DFT results

AlAsInP (space group #160), (0001) plane strained biaxially by +1% by PET-OMat-S (machine-learned potential) (remark: without LO-TO splitting) => highest optical phonon frequency at Γ 349 1/cm
AsO₆PbTa (space group #149) by r²SCAN (remark: without LO-TO splitting) => highest optical phonon frequency at Γ 764 1/cm
Ge₂Si (space group #156) by LDA (remark: without LO-TO splitting) => highest optical phonon frequency at Γ 404 1/cm
GaN₂Y (space group #115), using the InGaN₂ cell parameters by LDA (remark: without LO-TO splitting) => highest optical phonon frequency at Γ 683 1/cm
AgCo₂ (space group #123) by MACE-MPA-0 (machine-learned potential) (remark: without LO-TO splitting) => highest optical phonon frequency at Γ 256 1/cm
ordered Cd₀.₅Zn₀.₅S (space group #156) by PET-OMat-S (machine-learned potential) (remark: without LO-TO splitting) => highest optical phonon frequency at Γ 309 1/cm
ordered AlP₀.₆As₀.₄ (space group #44) by PET-OMAD-S+D3(BJ) (machine-learned potential) (remark: without LO-TO splitting) => highest optical phonon frequency at Γ 447 1/cm
HfO₈Si₂Sn (space group #6) by MACE-MPA-0 (machine-learned potential) (remark: without LO-TO splitting) => highest optical phonon frequency at Γ 853 1/cm
Te₂Zr (space group #164), (0001) plane strained biaxially by +2% by PBE+D3(BJ) (remark: without LO-TO splitting) => highest optical phonon frequency at Γ 219 1/cm
InPS₄ (space group #82), (100) plane strained biaxially by +0.75% by PBEsol (remark: without LO-TO splitting) => highest optical phonon frequency at Γ 541 1/cm
A-type O₃Sc₂ by MACE-MPA-0+D3(BJ) (machine-learned potential) (remark: without LO-TO splitting) => highest optical phonon frequency at Γ 548 1/cm [observed: O3Sc2 (Ia-3): highest zone-centre phonon 669 cm⁻¹ (powder, Raman)]
SSe₂Zn₃ (space group #119), ε_[001] = -3%, uniaxial by MACE-MPA-0 (machine-learned potential) (remark: without LO-TO splitting) => highest optical phonon frequency at Γ 275 1/cm